## Bi2WO6 in Pca2_1
BLYP results
volume: 16 Å^3/atom
measured: volume = 13.55 Å³/atom (diffraction)

## grossite CaAl4O7
r2SCAN0 results
calculated min. direct gap: 7.02 eV

## tetragonal CsAuBr3 perovskite in I4/mmm, on the r2SCAN+rVV10 structure
PBEsol-1/2 results
calculated min. direct gap: 0.76 eV
measured: optical gap = 1.6 eV (distorted perovskite, optical reflectivity)

## c-BN
HSE06 results
remark: of the electrons alone, at long wavelengths
index of refraction: 2.10
optical anisotropy Δn: 0.000
measured: refractive index = 2.117 (zincblende, nominally at 540-590 nm); BN (hexagonal layered (hBN), P63/mmc): size of the birefringence = 0.9 (single crystal, at 250 nm, optically negative, imaging spectroscopic ellipsometry)

## rock-salt MgO
PET-OMAD, Reuss's bound at 300 K, on a structure that the potential relaxed and DFT didn't results
bulk modulus: 147 GPa
measured: bulk modulus = 160.3 GPa (ground-state structure, not zinc-blende)

## spinel FeV2O4
GGA-PBEsol results
total magnetic moment per atom: 0.0 μB per atom
measured: saturation moment per atom = 0.279 μB (spinel)

## hcp Y
revPBE results
total magnetic moment per atom: 0.0 μB per atom

## CsYHgSe3 in Cmcm
RPBE results
formation energy from the elements: -1.2 eV per atom